Computed values

## Rb₄K₂OTe₂ [I4/mmm]
MS0 results
volume: 37.4 Å³/atom

## KNaSn2Br6 [R3]
r2SCAN results
volume: 36.9 Å³/atom

## rock salt GaTe, under uniaxial strain of -3% in the [111] direction
PBEsol results
volume: 24.2 Å³/atom
experiment: unstrained GaTe (C2/m): volume = 29.94 Å³/atom (diffraction)

## In₇NP₃As₃ [R3m]
PBEsol results
volume: 25.1 Å³/atom

## InAl₄Sb₅ [R3m]
r2SCAN results
volume: 30.5 Å³/atom

## Mo₂PtNi [I4/mmm]
WC results
volume: 14.0 Å³/atom

## Ga₅Sb₃Se₃ [Pmm2]
r²SCAN-L results
volume: 28.3 Å³/atom

## Ba₄P₂FBr [P2/m]
r2SCAN results
volume: 34.2 Å³/atom

## LiCuGa₂S₄ [I4̄2m]
r²SCAN+D3(BJ)-ATM results
volume: 18.8 Å³/atom

## hcp Ca
MEAM (force field) results
volume: 43.5 Å³/atom
experiment: Ca (Fm-3m): volume = 43.93 Å³/atom (298 K, diffraction)

## MgZn2O3 [I-4m2], -1% biaxial strain in the (001) plane
MS1 results
volume: 12.0 Å³/atom

## TiHf₃Mo₂C₃ [P3m1]
optPBE-vdW results
volume: 14.6 Å³/atom

## Nb6Mn4AgPd [I4/mmm]
HISS results
volume: 15.2 Å³/atom

## HfAuSn [F4̄3m]
LDA results
volume: 21.5 Å³/atom

## CdSnPAs [I2₁2₁2₁]
r2SCAN results
volume: 26.9 Å³/atom

## NbO [P4/nmm]
r2SCAN results
volume: 11.6 Å³/atom
experiment: NbO (Pm-3m): volume = 12.44 Å³/atom (diffraction)

## MgZn₂S₂Te [Imm2], under uniaxial strain of -1.6% in the [100] direction
PBEsol results
volume: 23.0 Å³/atom

## Bi₃ScS₃Te₃ [Pm]
PET-OMat-S+D3(BJ) (machine-learned potential) results
volume: 28.1 Å³/atom

## Hf₂PtS₃Se₃ [P3m1]
rVV10 results
volume: 22.9 Å³/atom

## Al2CO [R-3m], +0.75% biaxial strain in the (10-10) plane
PET-OMat-S (machine-learned potential) results
volume: 10.3 Å³/atom

## rock salt TaC, under uniaxial strain of +1.5% in the [110] direction
HSE06 results
volume: 11.1 Å³/atom
experiment: unstrained TaC (Fm-3m): volume = 11.04 Å³/atom (diffraction)

## beta-Sn, under uniaxial strain of +1.5% in the [100] direction
r²SCAN+rVV10 results
volume: 27.3 Å³/atom
experiment: unstrained Sn (I41/amd): volume = 27.05 Å³/atom (diffraction)

## CoNi2Ga [P4/mmm], -2% uniaxial strain along [001]
r2SCAN results
volume: 11.3 Å³/atom

## ZnIn₃PSe₄ [P1]
PBEsol results
volume: 26.4 Å³/atom